formula, symmetry, system, theory, remark, result, measured
ordered ZrSe0.5Te1.5, P-3m1, -, r2SCAN+D3(BJ), -, formation energy from the elements -1.18 eV/atom, -
CuO, I4/m, -, WC, doubtful: it includes the strain energy of another functional's geometry, formation energy from the elements -0.50 eV/atom, "CuO (C2/c): formation enthalpy -37.1 kcal/mol, or -0.804 eV/atom (298 K)"
Sr2Ir3AgSn4, P-4m2, -, mBEEF, -, average DOS within approximately ±0.4 eV of the Fermi level 0.587 states/eV per atom, -
Pt3Pd2Ga(010) surface, C2/m, film thickness 8.4 Å, PET-MAD-S 1.6 (machine-learned potential), -, surface formation energy 1.86 J/m², -
ordered AlP0.5As0.5(11-20) surface, P-6m2, film thickness 5.5 Å, PBEsol+D3(BJ), doubtful: it includes the strain energy of another functional's geometry, surface formation energy 1.01 J/m², -
Pd2NiTe2(010) surface, Ibam, film thickness 16.9 Å, DFT-PBEsol, -, work function φ 4.52 eV, -
Au7Bi, Fm-3m, -, vdW-DF2, -, average DOS within approximately ±0.4 eV of the Fermi level 0.316 states/eV per atom, -
Co3PtNi2(11-20) surface, P3m1, film thickness 6.4 Å, DFT-HSE06, -, computed energy gap 0.00 eV, -
Sr2SnO4, Cmce, -, HISS, -, computed widest DOS gap near the Fermi level E_F 5.657 eV; computed HOMO-LUMO energy gap ΔE_HL 5.657 eV, "optical gap 4.6 eV (roughly, at an unstated temperature, by optical absorption)"
Ti4Cu3Al, P4mm, "neutral Cu vacancy (site 3 of 3), 32-atom cell", DFT-r2SCAN, -, average DOS within approximately ±0.4 eV of the Fermi level 0.541 states/eV per atom, -
MgCdHgZnS4, I-4, -, HSEsol, -, direction-averaged hole mass m_h (harmonic mean) 0.408 m_e, -
VSnS4, P2/c, -, HSE06+D3(BJ), doubtful: it includes the strain energy of another functional's geometry, formation energy from the elements -0.75 eV/atom, -
HfRuSi(010) surface, Pnma, film thickness 4.0 Å, DFT-r2SCAN, -, surface formation energy 2.61 J/m², -
ordered Hg0.6Zn0.4Te, Cm, "neutral V_Hg (site 1 of 3), cell size N_atoms = 30", vdW-DF2, -, computed HOMO-LUMO energy gap ΔE_HL 0.000 eV, -
Pd7Ge, Fm-3m, "neutral V_Ge, 32-atom simulation cell, Pd-rich chemical potentials", SevenNet-l3i5 (machine-learned potential), -, E_form 0.74 eV, -
Ru5PdGa6, C2/m, "Zn substituting for Ga (next to 6 Ga, 1 Pd and 7 Ru), 1 in 12", DFT-PBEsol, -, average DOS within approximately ±0.4 eV of the Fermi level 0.695 states/eV per atom, -